{"compound": "ordered SnS0.5SeTe0.5", "space_group": "Pm", "system": "2D slab, 1 layer", "method": "r²SCAN+rVV10", "remark": "doubtful", "electron affinity (EA) [eV]": 5.51}
{"compound": "Si4Ge3C", "space_group": "P-43m", "system": "neutral carbon-on-silicon antisite, 32-atom cell, from the pure elements", "method": "PW91", "remark": "doubtful: it includes the strain energy of another functional's geometry", "defect formation enthalpy ΔH_f [eV]": 2.40}
{"compound": "TlGaSe2", "space_group": "I4/mcm", "method": "SevenNet-l3i5 (machine-learned potential)", "V/N [Å3/atom]": 27.7, "experiment": "volume = 26.01 Å³/atom (diffraction)"}
{"compound": "Al3Ir", "space_group": "P6_3/mmc", "system": "copper substitutional on aluminum, 1 in 36", "method": "PBE", "cell length a [Å]": 5.451, "cell length c [Å]": 4.535, "mean dopant-site bond length (CN = 12) [Å]": 2.719, "relative change in volume per atom [%]": -0.285}
{"compound": "PtGe2", "space_group": "Pnnm", "system": "(010) facet, 15.5 Å film", "method": "AM05", "remark": "doubtful: it includes the strain energy of another functional's geometry", "surface energy per unit area [J/m^2]": 1.20}
{"compound": "Ru2GaP", "space_group": "P2_1", "method": "PET-OMAD-S (machine-learned potential)", "bulk modulus B_0 [GPa]": 182}
{"compound": "Ga3AlN3As", "space_group": "P3m1", "system": "carbon substitutional on nitrogen (site 1 of 6), 5.56% C", "method": "PBEsol", "density of states within about 0.4 eV of the Fermi energy [states/eV per atom]": 0.096}
{"compound": "Ti3Si3N8", "space_group": "P-6", "system": "antimony substitutional on titanium, 1 in 6", "method": "PBEsol", "cell length a [Å]": 8.067, "cell length c [Å]": 3.051, "mean dopant-site bond length (CN = 4) [Å]": 2.019, "relative change in volume per atom [%]": 1.987}
{"compound": "ordered GeS0.5Se1.5", "system": "neutral missing selenium atom (site 3 of 3) in a sheet, 36-atom cell", "method": "PBE+D3", "remark": "doubtful", "work function Φ [eV]": 5.16}
{"compound": "Cs2NaYF6", "space_group": "Fm-3m", "system": "sulfur substitutional on fluorine, 8.33% S", "method": "PBEsol", "total spin moment per cell [Bohr magnetons]": 1, "maximum spin magnetic moment on a single atom [Bohr magnetons]": 0.445}
{"compound": "WTiN2", "space_group": "P-3m1", "system": "(10-10) surface, 7.3 Å film", "method": "PBEsol", "calculated energy gap [eV]": 0.00}
{"compound": "Al5InPAs5", "space_group": "Pm", "method": "r2SCAN", "V/N [Å3/atom]": 23.3}
{"compound": "In5GaAs6", "space_group": "Cm", "system": "(010) surface, 6.5 Å film", "method": "r2SCAN", "remark": "doubtful: it includes the strain energy of another functional's geometry", "surface energy per unit area [J/m^2]": 0.63}
{"compound": "PdAs2", "space_group": "C2/c", "method": "PBE", "calculated direct gap E_g,dir [eV]": 0.486}
{"compound": "ZrSi3O8", "space_group": "Cmmm", "method": "HSE06@PBE", "calculated energy gap [eV]": 5.11}
{"compound": "Cu3Pt", "space_group": "Pm-3m", "system": "(111) facet, 4.2 Å film", "method": "MEAM (force field)", "surface energy per unit area [J/m^2]": 1.37}
{"compound": "ordered PbS0.2Se0.4Te0.4", "space_group": "R3m", "system": "(010) facet, 6.6 Å film", "method": "PBEsol", "electron affinity (EA) [eV]": 4.07}
{"compound": "Heusler LiNi2Sn", "system": "(110) facet, 8.5 Å film", "method": "r2SCAN", "work function Φ [eV]": 4.22}
{"compound": "scheelite-type ZrGeO4", "system": "(001) facet, 5.3 Å film", "method": "PBE", "E_vac − E_VBM [eV]": 7.36}
{"compound": "ordered In0.75Ga0.25Se0.75S0.25", "space_group": "P3m1", "system": "arsenic substitutional on sulfur, 1 in 4", "method": "PBE+D3(BJ)", "cell length a [Å]": 3.955, "cell length c [Å]": 16.30, "mean dopant-site bond length (CN = 3) [Å]": 2.595, "relative change in volume per atom [%]": 0.191}
{"compound": "La2Sb", "space_group": "I4/mmm", "system": "(100) facet, 4.7 Å film", "method": "PBE", "density of states within about 0.2 eV of the Fermi energy [states/eV per atom]": 1.893}
{"compound": "BAlP2", "space_group": "R3m", "system": "(11-20) facet, 7.0 Å film", "method": "PBE", "E_vac − E_VBM [eV]": 5.40}
{"compound": "IrCo2NiAl4", "space_group": "P4/mmm", "system": "Pd substituting for Ni, 1 in 4", "method": "PBEsol", "density of states within about 0.4 eV of the Fermi energy [states/eV per atom]": 0.394, "spin polarization near E_F [%]": 15.62, "maximum spin magnetic moment on a single atom [Bohr magnetons]": 0.470}
{"compound": "HfV3Si4Ge4", "space_group": "C222", "method": "LAK", "density of states within about 0.4 eV of the Fermi energy [states/eV per atom]": 0.437}
{"compound": "Heusler NbRu2Al", "system": "(110) facet, 4.4 Å film", "method": "PBE", "work function Φ [eV]": 4.59}
{"compound": "TaN", "space_group": "P-62m", "system": "(10-10) surface, 7.5 Å film", "method": "PBEsol", "average nearest-neighbor distance [Å]": 2.076, "film thickness measured between the outermost atomic centers [Å]": 5.594, "minimum interatomic distance [Å]": 2.044}
{"compound": "Ta3Ge2Si4", "space_group": "C222", "system": "(001) facet, 20.0 Å film", "method": "LDA", "remark": "doubtful: it includes the strain energy of another functional's geometry", "surface energy per unit area [J/m^2]": 2.73}
{"compound": "ordered YScAl0.5In0.5N3", "space_group": "P2/m", "method": "r²SCAN0", "calculated energy gap [eV]": 2.86}
{"compound": "HfTiN", "space_group": "Cmmm", "system": "Pb substituting for Ti, 1 in 8", "method": "PBEsol", "energy of substitution [eV]": 4.63}
{"compound": "Mo6SbS8", "space_group": "R-3", "method": "GFN1-xTB (tight binding)", "density of states within about 0.4 eV of the Fermi energy [states/eV per atom]": 0.612}
{"compound": "ordered In0.375Ga0.5Al0.125N", "space_group": "Pm", "method": "GFN1-xTB (tight binding)", "bulk modulus B_0 [GPa]": 89}
{"compound": "dhcp Pd", "space_group": "P63/mmc", "system": "(0001) surface, 15.8 Å film", "method": "PET-MAD-S 1.6 (machine-learned potential)", "surface energy per unit area [J/m^2]": 1.53, "experiment": "Pd (fcc, Fm-3m): mean surface energy = 2.1 J/m²"}